Computed values

We ran SCAN on MgCu2-type CaAl2 and found that its polycrystalline shear modulus G is 42.9 GPa, its isotropic Young's modulus is 104 GPa, its Poisson's ratio of a randomly oriented polycrystal is 0.213, its single-crystal elastic constant C11 is 122 GPa, its single-crystal elastic constant C12 is 29.5 GPa and its single-crystal elastic constant C13 is 29.5 GPa. Measurements on CaAl2 (Fd-3m) find a Young's modulus of 85.5 GPa (nanoindentation) and a C11 of 97 GPa.